* ZrBrCl (space group P21/m): LDA (remark: doubtful: it includes the strain energy of another functional's geometry) ΔH_f -1.8 eV per atom
* BaAuSbTe3(010) surface (space group P21/m), 8.9 Å thick: PBEsol γ_surf 0.3 J m⁻²
* SrCuSF(100) surface (space group P4/nmm), 13.6 Å thick: SG4 electron affinity χ 2.1 eV
* CaNiRuGe2(100) surface (space group I-4m2), 8.0 Å thick: MACE-MPA-0 (machine-learned potential) γ_surf 1.3 J m⁻²
* Ag2N2C2SO (space group Pm): LDA directional harmonic mean hole mass ⟨1/m_h*⟩⁻¹ 0.799 m_0
* stannite Cu2HgGeS4 (space group I-42m): r2SCAN median photon energy of the optical transitions 3.941 eV
* PtPd2Te6(10-10) surface (space group R-3), 8.1 Å thick: HSE06 N(E) within ~0.2 eV of E_F 0.386 states/eV per atom
* Hf2PdCu2 (space group P4/mbm), Cd_Pd defect, on 1 of 6 sublattice sites: HSE06 ΔE_sub 1.0 eV
* Ba2NiP(11-20) surface (space group R3m), 6.1 Å thick: PET-OMat-S (machine-learned potential) γ_surf 0.4 J m⁻²
* Zn2GeSiN4 (space group Pm), neutral Va_Zn defect (4-fold site), 32-atom host supercell, chemical potentials taken from the elemental phases: optB88-vdW (remark: doubtful: it includes the strain energy of another functional's geometry) formation enthalpy 4.0 eV
* ErAgSi (space group P-62m), (10-10) surface, 6.0 Å film: PBEsol WF 3.0 eV
* TbIr2Si2 (space group I4/mmm): PET-OMat-S (machine-learned potential) average volume per atom 17 Å^3/atom [observed: volume = 16.22 Å³/atom (diffraction)]